Task: estimate the RPBE on r2SCAN geometries result for Ta2N (P-31m, no. 162).
Answer: formation energy from the elements -0.8 eV atom⁻¹
As measured, it has a formation enthalpy of -270.7 kJ/mol, or -0.9352 eV/atom (298.15 K, combustion bomb calorimetry).

Q: What does r2SCAN+rVV10 on rescaled r2SCAN geometries give for AlTi (P4/mmm, no. 123) (remark: run without spin, though r2SCAN would give the crystal moments)?
A: The formation energy from the elements is -0.5 eV atom⁻¹.
Experiment gives AlTi (L10 (γ), P4/mmm) a formation enthalpy of -75.3 kJ/mol (298 K).

Task: estimate the RPBE on r2SCAN geometries result for Nb2N (P-31m, no. 162).
Answer: formation energy from the elements -0.8 eV atom⁻¹
Measurements on it find a formation enthalpy of -255.6 kJ/mol (298.15 K, combustion bomb calorimetry).

Task: estimate the r2SCAN+rVV10//rev-vdW-DF2 result for Pd15P2 (R-3, no. 148) (remark: not checked against measurements; counts from a falsely ferromagnetic state of an element).
Answer: formation energy from the elements (from solid Pd and black phosphorus) -0.3 eV atom⁻¹

Q: What does rev-vdW-DF2 give for Nb3Si2 (P4/mbm, no. 127)?
A: The formation energy from the elements is -0.6 eV atom⁻¹.

Task: estimate the r2SCAN+rVV10//rev-vdW-DF2 result for rutile-type NiF2 (remark: not checked against measurements; open d shells are described poorly without a U).
Answer: formation energy from the elements -2.3 eV atom⁻¹
Measurements on it find a formation enthalpy of -652 kJ/mol (rutile).

Q: What does optB88-vdW//rev-vdW-DF2 give for MoOBr4 (P-1, no. 2) (remark: not checked against measurements; has imaginary modes)?
A: The formation energy from the elements (from solid Mo and O₂ gas and Br₂ gas) is -1.1 eV atom⁻¹.

Task: estimate the r2SCAN+rVV10//rev-vdW-DF2 result for Nb2P5 (Pnma) (remark: not checked against measurements).
Answer: formation energy from the elements (from solid Nb and black phosphorus) -0.7 eV atom⁻¹

Task: estimate the r2SCAN meta-GGA result for VSi2 (P6_222, no. 180).
Answer: formation energy from the elements -0.5 eV atom⁻¹
In the lab, VSi2 (P6222) shows a formation enthalpy of -112 kJ/mol (give or take 0.021, by high-temperature calorimetry).

Q: What does optB88-vdW//rev-vdW-DF2 give for ZrF4 (P21/c) (remark: not checked against measurements)?
A: The formation energy from the elements is -3.9 eV atom⁻¹.
In the lab, ZrF4 (C2/c) shows a formation enthalpy of -1913 kJ/mol, or -3.965 eV/atom.

Q: What does optB86b-vdW on r2SCAN geometries give for V2N (P-31m, no. 162)?
A: The formation energy from the elements is -1.1 eV atom⁻¹.
In the lab, it shows a formation enthalpy of -264.5 kJ/mol (298 K).

Q: What does optB88-vdW//rev-vdW-DF2 give for WP2 (Cmc2_1, no. 36) (remark: not checked against measurements)?
A: The formation energy from the elements (from solid W and black phosphorus) is -0.4 eV atom⁻¹.

Q: What does optB88-vdW//rev-vdW-DF2 give for Al2Pd (Fm-3m, no. 225) (remark: counts from a falsely ferromagnetic state of an element)?
A: The formation energy from the elements is -0.7 eV atom⁻¹.

Task: estimate the optB88-vdW//rev-vdW-DF2 result for Hf2Zn (I4/mmm) (remark: not checked against measurements).
Answer: formation energy from the elements -0.2 eV atom⁻¹

Q: What does r2SCAN+rVV10//rev-vdW-DF2 give for HfI4 (C2/c) (remark: not checked against measurements; has imaginary modes)?
A: The formation energy from the elements (from solid Hf and I₂ gas) is -1.3 eV atom⁻¹.

Q: What does optB88-vdW//rev-vdW-DF2 give for PdF3 (R-3c, no. 167) (remark: not checked against measurements; counts from a falsely ferromagnetic state of an element; open d shells are described poorly without a U)?
A: The formation energy from the elements is -1.4 eV atom⁻¹.
In the lab, Pd2F6 (R-3) shows a formation enthalpy of -967.4 kJ/mol (298.15 K, fluorine bomb calorimetry).

Task: estimate the optB88-vdW//rev-vdW-DF2 result for Ti3Si (P4_2/n, no. 86).
Answer: formation energy from the elements -0.5 eV atom⁻¹

Q: What does RPBE//rev-vdW-DF2 give for B31 RhSi?
A: The formation energy from the elements is -0.8 eV atom⁻¹.
In experiments on RhSi (P213), the formation enthalpy is -122.17 kJ/mol.

Q: What does r2SCAN+rVV10//rev-vdW-DF2 give for β-Nb3Br8 (remark: not checked against measurements; open d shells are described poorly without a U)?
A: The formation energy from the elements (from solid Nb and Br₂ gas) is -1.3 eV atom⁻¹.

Q: What does r2SCAN+rVV10//rev-vdW-DF2 give for Ta2Si (I4/mcm, no. 140)?
A: The formation energy from the elements is -0.6 eV atom⁻¹.
Experiment gives it a formation enthalpy of -0.4367 eV/atom (tetragonal).

Task: estimate the PBEsol on r2SCAN geometries result for MoP (P-6m2).
Answer: formation energy from the elements -0.8 eV atom⁻¹

Task: estimate the RPA@PBEsol//rev-vdW-DF2 result for L12 ScAl3 (remark: not checked against measurements).
Answer: formation energy from the elements -0.5 eV atom⁻¹
As measured, it has a formation enthalpy of -174 kJ/mol (L12 ordered cubic, 300 K).

Task: estimate the r2SCAN+rVV10//rev-vdW-DF2 result for delta-Al3Ni2 (P-3m1, no. 164).
Answer: formation energy from the elements -0.6 eV atom⁻¹
Measurements on it find a formation enthalpy of -67.5 kcal/mol (298 K).